Calculated properties

At the r2SCAN+DMFT at 600 K with a fixed double counting level, TiMn2N (space group I4/mmm) (double counting: fixed, bands: r2scan, kelvin: 600) shows a magnetic-ion PDOS normalized to the total DOS at the poorer DMFT gap edge (0 when the gap is absent or determined by a wide band) of 0.00 %. At the r2SCAN+rVV10 level, NbAl4C4 (space group P-3m1) (non-spin-polarized) shows a computed VBM–CBM gap of 0.00 eV. According to HSE06, As4Te4ICl3 (space group R3m) has a computed minimum direct band gap of 1.67 eV. According to r2SCAN+rVV10, GeMoSe5 (space group P-1) has a formation energy per atom of -0.43 eV atom⁻¹. According to rev-vdW-DF2, HfTe4 (space group Ibam) has a total magnetic moment per atom of 0.00 μB/atom. At the r2SCAN level, NiPd5 (space group P-6m2) (remark: the magnetic order is undecided) shows a maximum magnetic moment on an individual atom of 1.16 Bohr magnetons, a volume magnetization μ0M of 0.38 T and an abs((N_↑ − N_↓)/(N_↑ + N_↓)) at EF of 72 %. At the r2SCAN+U+rVV10 level, rutile-type vanadium(II) fluoride shows a volume of 12.4 Å³/atom. Measurements on VF2 (P42/mnm) find a volume of 12.44 Å³/atom (diffraction). At the r2SCAN+rVV10 level, InGaSe (space group P3m1) shows a volume of 25.6 Å³/atom.